Q: What does r²SCAN+rVV10 give for NaCuTe (P63/mmc)?
A: The volume is 23.2 Å³ per atom.
When NaCuTe (P4/nmm) is measured, the volume is 22.73 Å³/atom (diffraction).

Q: What does r2SCAN meta-GGA give for MnCoAl2 (Fm-3m) (spin polarisation off)?
A: The volume is 11.7 Å³ per atom.

Task: estimate the r2SCAN meta-GGA result for Ba4Rh (Cmce).
Answer: volume 52.8 Å³ per atom

Q: What does r2SCAN meta-GGA give for Pr17Dy6ScO36 (P1)?
A: The volume is 16.8 Å³ per atom.

Q: What does r²SCAN+rVV10 give for ErAgSe2 (P212121)?
A: The volume is 23.9 Å³ per atom.
In experiments on it, the volume is 24.69 Å³/atom (diffraction).

Task: estimate the r2SCAN meta-GGA result for α-thorium dicarbide (C2/c).
Answer: volume 15.7 Å³ per atom
Measurements on ThC2 (C2/c) find a volume of 14.69 Å³/atom (diffraction).

Q: What does r2SCAN meta-GGA give for Sc4NiCuSi6 (Fmm2)?
A: The volume is 16.3 Å³ per atom.

Q: What does vdW-DF3-opt2 give for Tb3ThC2 (R-3m)?
A: The volume is 22.9 Å³ per atom.

Task: estimate the r2SCAN meta-GGA result for GdB2O4F (P21/c).
Answer: volume 9.7 Å³ per atom

Task: estimate the r²SCAN+rVV10 result for CsHg(NO3)Cl2 (P63/mmc).
Answer: volume 20.7 Å³ per atom

Task: estimate the r2SCAN meta-GGA result for Cu3AlSe4 (I-42m).
Answer: volume 20.9 Å³ per atom

Q: What does r2SCAN meta-GGA give for Ti5N4 (P-3m1)?
A: The volume is 10.4 Å³ per atom.